Calculations on hexagonal AuZn (P63/mmc, hexagonal) with r2SCAN yield a density of 11.86 g/cm³, an energy above competing phases of 60 meV/atom, a cohesive energy of 2.62 eV/atom and a states at Fermi level of 0.24 per eV per atom.
Calculations on cubic RuPt15Si8 (F-43m, cubic) with r2SCAN yield a volume of 15.3 Å³/atom.
Calculations on CsMo3Cl7 (P-31c) with r²SCAN+U+rVV10 yield a net magnetic moment of 0.00 μB/atom.
With HSE06 with spin-orbit coupling where it matters, at 300 K, we obtain for clinopyroxene CaZnGe2O6 (C2/c, monoclinic) a density-of-states mass of the electrons in HSE06 of 0.36 mₑ.
With r²SCAN+U, we obtain for triclinic HgZn8Fe3(PO4)8 (P-1, triclinic) (remark: the magnetic order is undecided) a net magnetic moment of 0.23 μB/atom.
With r2SCAN, we obtain for a (0001)-oriented rhombohedral Y2Zn16In surface (R3m, rhombohedral) (remark: on the YZn3 side of (0001), C next to Y, H to Y and Zn) a barrier to splitting adsorbed CH4 in r2SCAN of 1.37 eV, a barrier to splitting gaseous CH4 in r2SCAN of 1.179 eV and a transition-state energy for splitting CH4 in r2SCAN of 1.18 eV.
Calculations on rhombohedral SrNi4O8 (R-3m, rhombohedral) with r²SCAN+U yield a free energy of adsorbed OH of 1.93 eV.
With r2SCAN, we obtain for rhombohedral TiNbC2 (R-3m, rhombohedral) a bulk modulus of 286 GPa.
Calculations on MgTe (F-43m) with HSE06 yield a computed least direct gap of 3.27 eV and a computed band gap with spin-orbit coupling of 2.99 eV. As measured, it has a band gap of 3.5 eV (quoted in the Experimental column of Table 1).
With r²SCAN+D4, we obtain for Sb10Se3 (R-3m) a bulk modulus of 36 GPa.
Calculations on the (001) surface of Y2TiN3 (I4/mmm) with RPBE yield an adsorption energy of N by RPBE of 0.26 eV.
With r²SCAN+rVV10, we obtain for a (102)-oriented ferroelectric perovskite CdTiO3 surface (Pna21, orthorhombic) a surface energy of 1.42 J/m2.
Calculations on monoclinic Ca5Ge3O11 (C2/m, monoclinic) with HSE06 yield a formation energy of -2.57 eV/atom.
With r2SCAN, we obtain for rhombohedral KErTe2 (R-3m, rhombohedral) a density of 5.47 g/cm³ and an energy above competing phases of -149 meV/atom.
With r2SCAN, we obtain for a (113)-oriented orthorhombic Sr4PdBi8 surface (Pmm2, orthorhombic) (remark: on the Pd side of (113), with the saddle 0.36 eV below the gas) a barrier to splitting gaseous H2S in r2SCAN of 0.00 eV.
With r2SCAN, we obtain for Ni3RuSi4 (Pm) a formation energy of -0.53 eV/atom.